Simulation summary

Formula & Symmetry & System & Method & Remark & Result & experiment \\
\hline
As4GaIn4Sb & R3m, no. 160 & - & HSE06 & - & calculated minimum direct band gap 0.277 eV & - \\
BiSbSc2Se4Te2 & Cm, no. 8 & - & HSE06+D3(BJ) & - & calculated minimum direct band gap 1.146 eV; hole eff. mass (directional harmonic avg.) 0.234 m₀ & - \\
MgZn2S2Te & P3m1 & on the lattice of CdZn2S2Te & HISS & - & calculated minimum direct band gap 1.752 eV & - \\
Pb3S2Se3Sn2 & R3m, no. 160 & -0.5% biaxial strain in the (11-20) plane & r2SCAN+rVV10 & doubtful: the gap is so narrow that the bands may be crossed or inverted & calculated minimum direct band gap 0.069 eV & - \\
GeHfO3 & R3m, no. 160 & - & M05 & - & calculated minimum direct band gap 5.859 eV & - \\
LiPdSiY & F-43m, no. 216 & - & PBEsol & - & calculated minimum direct band gap 1.053 eV & - \\
AgCuS4Tl2 & I-42m, no. 121 & - & TPSSh & - & calculated minimum direct band gap 0.170 eV & - \\
ordered Mg0.25Hg0.75S & P-43m, no. 215 & - & HSE12 & - & calculated minimum direct band gap 1.666 eV; hole eff. mass (directional harmonic avg.) 0.340 m₀ & - \\
AlHfLiPt & F-43m, no. 216 & on the lattice of LiHfPtIn & HSE06 & - & calculated minimum direct band gap 2.290 eV & - \\
Cd4Mg3S5Se2 & R3m, no. 160 & on the lattice of Mg3Zn4S5Se2 & HSE06 & - & calculated minimum direct band gap 2.917 eV & - \\
CaMg2NP & P4/mmm & - & HSE06 & - & calculated minimum direct band gap 0.899 eV; median energy of optical transitions 4.832 eV & - \\
PtN2O2 & R-3m & - & LDA & doubtful: it relaxed to a cell whose proportions differ from the given one's by over 8% & calculated minimum direct band gap 2.272 eV & - \\
AsBaClSr & R3m, no. 160 & - & HSE06 & - & calculated minimum direct band gap 2.038 eV & - \\
Al2PAs & Pmc21 & at 4 GPa & HSE06 & - & calculated minimum direct band gap 2.467 eV & - \\
Al2As3Ga2P & R3m, no. 160 & - & HSE06 & - & calculated minimum direct band gap 2.008 eV & - \\
Br6Cu2Sn & R-3, no. 148 & at 8 GPa & HSE06+D3 & - & calculated minimum direct band gap 1.871 eV & - \\
Hg5Mg3S6Se2 & P3m1, no. 156 & - & HISS & - & calculated minimum direct band gap 0.918 eV; hole eff. mass (directional harmonic avg.) 0.309 m₀ & - \\
GeS2Sb2Te2 & R3m, no. 160 & +1.2% shear strain between [11-20] and [0001] & r2SCAN0 & - & calculated minimum direct band gap 0.433 eV & - \\
ordered Sc0.5In0.5N & C2/m, no. 12 & +2.4% uniaxial strain along [001] & EV93 & - & calculated minimum direct band gap 1.707 eV & - \\
AlGa3GeO8 & Cm & - & PBEsol & - & calculated minimum direct band gap 2.649 eV & - \\
CNaOP & R-3, no. 148 & - & HISS+SOC & - & calculated minimum direct band gap 4.580 eV & - \\
Al2Bi3Ga & Pmn21, no. 31 & on the lattice of GaAl2Sb3 & B1WC & - & calculated minimum direct band gap 0.454 eV & - \\
CdS5Se3Zn7 & P3m1, no. 156 & on the lattice of MgZn7S5Se3 & TASK & - & calculated minimum direct band gap 2.406 eV & - \\
FrLi3S2 & P-3m1 & - & HSE06 & - & calculated minimum direct band gap 3.707 eV & - \\
SnS2 & R-3m & +4.5% uniaxial strain along [1-100] & HSE06+D3(BJ) & - & calculated minimum direct band gap 2.431 eV; strain energy 16.73 meV/atom; stress along the uniaxial loading direction (positive for tension) 5.350 GPa & unstrained SnS2 (P-3m1): smallest direct gap = 2.88 eV (optical measurement) \\
BaF3Rb & R3c, no. 161 & - & PBE0+SOC & - & calculated minimum direct band gap 8.226 eV; shear modulus (VRH average) 12.01 GPa; E_VRH 31.86 GPa; C11 53.30 GPa; C12 29.01 GPa; C13 22.99 GPa & - \\
BPSi2 & I-42d, no. 122 & at 2 GPa & r2SCAN & - & calculated minimum direct band gap 0.521 eV & - \\
Ba4SeTe3 & Cmmm & -1.6% biaxial strain in the (001) plane & SCAN & - & calculated minimum direct band gap 1.893 eV & - \\
Cd7Se3Te4 & R3m & on the lattice of Hg7Se3Te4 & HISS & - & calculated minimum direct band gap 1.336 eV & - \\
Mg3AlGaSe6 & R3m & +3% uniaxial strain along [1-100] & HSE06+D3(BJ) & - & calculated minimum direct band gap 0.570 eV & - \\
Al2As4Sr3 & C2/c, no. 15 & +1.5% biaxial strain in the (100) plane, other dimensions held & r2SCAN & - & calculated minimum direct band gap 1.601 eV & - \\
Sr2H4SeS3 & Cm & -3% uniaxial strain along [001] & optB86b-vdW & - & calculated minimum direct band gap 3.356 eV & - \\